Simulation summary

When Fe₇Pb [I4/mmm, #139] is calculated with WC, the density of states within about 0.2 eV of the Fermi level is 0.833 states/eV per atom, the spin polarisation near the Fermi level is -12.55 % and the largest spin moment on one atom is 2.492 μB.
When Mo₁₅Co [Pm-3m, #221] (+1.5% uniaxial strain along [111]) is calculated with EAM (force field), the energy relative to the unstrained cell is 2.950 meV/atom and the uniaxial stress, positive in tension is 4.013 GPa.
We ran WC on Mn2Co3Ge [P-3m1] and found that its density of states within about 0.2 eV of the Fermi level is 0.360 states/eV per atom, its spin polarisation near the Fermi level is 99.05 % and its largest spin moment on one atom is 2.892 μB.
When LaBi₂O₄Cl [P4/mmm, #123] (+1% biaxial strain in the (001) plane) is calculated with HSE06, the mean electron mass is 0.30 m_e.
We ran HISS on Sn₂MnSe₃S₃ [Cm, #8] and found that its largest spin moment on one atom is 3.888 μB.
When In₈P₃Sb₅ [Cm, #8] (Cm order with 46% unlike pairs) is calculated with MS-B86bl (remark: doubtful: it includes the strain energy of another functional's geometry), the energy of formation is -0.10 eV/atom.
When CrSn₂ [P6₂22, #180] (+1.5% biaxial strain in the (0001) plane, other dimensions held) is calculated with HSE06, the density of states within about 0.2 eV of the Fermi level is 0.446 states/eV per atom, the spin polarisation near the Fermi level is -9.57 % and the largest spin moment on one atom is 3.785 μB.
We ran HSE12s on Ag₃Bi₂ [C2/m, #12] and found that its volume is 23.6 Å³/atom.
When H4NiO2Br2 [C2/m] is calculated with PBEsol, the energy of formation is -0.86 eV/atom.
When CsUTiTe5 [Pmma] (+2.4% biaxial strain in the (001) plane) is calculated with PBEsol, the lattice constant a is 6.212 Å, the lattice constant b is 8.556 Å, the lattice constant c is 9.969 Å, the density is 6.623 g/cm³, the mean distance to the nearest neighbour is 3.029 Å and the shortest distance from Ti to its first shell of neighbours is 2.772 Å. When CsUTiTe5 (Pmma) is measured, a = 6.13, b = 8.24, c = 10.363 Å (single crystal, 113 K, single-crystal X-ray diffraction, on the paper's own axes).
When BaAu₂Si [P6₃/mmc, #194] is calculated with PBEsol, the density of states within about 0.2 eV of the Fermi level is 0.440 states/eV per atom, the shear modulus (Hill average) is 23.06 GPa, the Young's modulus (Hill average) is 62.07 GPa, the elastic constant C11 is 107.0 GPa, the elastic constant C12 is 55.15 GPa and the elastic constant C13 is 48.05 GPa.
We ran MS-B86bl on V₃GaC [Pm-3m, #221] (remark: doubtful) and found that its energy of formation is -0.32 eV/atom.
When In₄GaB₂P₇ [Imm2, #44] (+3% biaxial strain in the (010) plane) is calculated with PET-MAD-S 1.6+D3(BJ) (machine-learned potential), the volume is 20.8 Å³/atom.
When TaNi6As [P4/mmm] is calculated with PBEsol, the volume is 11.5 Å³/atom.
When Rb₂NbBr₆ [C2/m, #12] is calculated with MS-B86bl, the calculated band gap is 0.00 eV.
When antimony(III) sulfide (Sb₂S₃) [R-3c, #167] (on the lattice of Sb2Se3) is calculated with PBEsol, the hole mass (harmonic mean over directions) is 0.182 m_e.